CaCu5-type NdPt5: calculated and measured properties

### Lattice constant c
| source | value | notes |
|---|---|---|
| DFT-PBE | 4.432 Å | calculated |
| DFT-PBEsol | 4.372 Å | calculated |
| expt. | 4.39 Å | quoted from Pearson's handbooks |
| expt. | 4.392 Å | diffraction |